Simulation summary

* TiNiGe (titanium nickel germanide) (P-62m, no. 189): PET-OMat-S (machine-learned potential) formation energy -0.63 eV/atom
* YHf2Rh3 (P4/mmm): HSE06 hybrid DFT density of states within about 0.2 eV of the Fermi level 0.415 states/eV per atom
* Pt-Pd-Al compound Pt2PdAl (P4/mbm, no. 127): r²SCAN+SOC formation energy -0.67 eV/atom
* Ba-Mg-Pd-Ag compound BaMgPd2Ag2 (P-3m1, no. 164): HSE06 hybrid DFT formation energy -0.39 eV/atom
* InGa2P2Sb (Imm2), -2.25% uniaxial strain along [010]: DFT (PBEsol) (remark: without LO-TO splitting) highest zone-center phonon 335 cm-1
* Ca-Pd-Zn compound Ca4PdZn (P4/mmm, no. 123): MS2 density of states within about 0.2 eV of the Fermi level 0.681 states/eV per atom
* ordered Pd3AuMg1.5Cd0.5 (I4mm, no. 107), at the lattice parameters of Pd6Au2Zn3Cd: HSE06 hybrid DFT computed band gap 0.00 eV
* Sc-Hf-Cu compound Sc2HfCu (P4/mmm, no. 123): PET-OMat-S (machine-learned potential) volume 20.2 Å³/atom
* FeINaO6 (P312, no. 149): TASK magnetic moment 0.44 μB/atom
* Hf-V-Al-In compound HfV2Al3In (Fmm2, no. 42): DFT-LDA density of states within about 0.4 eV of the Fermi level 0.610 states/eV per atom
* Ta-W-Ti compound Ta2WTi (Fm-3m, no. 225): RPA@r²SCAN formation energy 0.01 eV/atom
* palladium diselenide (P21/c, no. 14): optB88-vdW volume 22.4 Å³/atom [experiment: PdSe2 (Pbca): volume 21.20 Å³/atom (diffraction)]
* BaLa2ZnTe5 (barium lanthanum zinc telluride) (I4/mcm, no. 140): B3LYP computed smallest direct gap 1.317 eV
* Ti2TaMo3 (P2/m): HSE06 hybrid DFT computed band gap 0.00 eV
* CsCuC2 (cesium copper carbide) (P42/mmc, no. 131), +0.75% uniaxial strain parallel to [110]: PET-OMAD-S (machine-learned potential) energy relative to the unstrained cell 0.001 meV/atom, uniaxial stress, positive in tension 0.020 GPa
* Br3ClKOV (P1, no. 1): DFT-LDA computed smallest direct gap 0.758 eV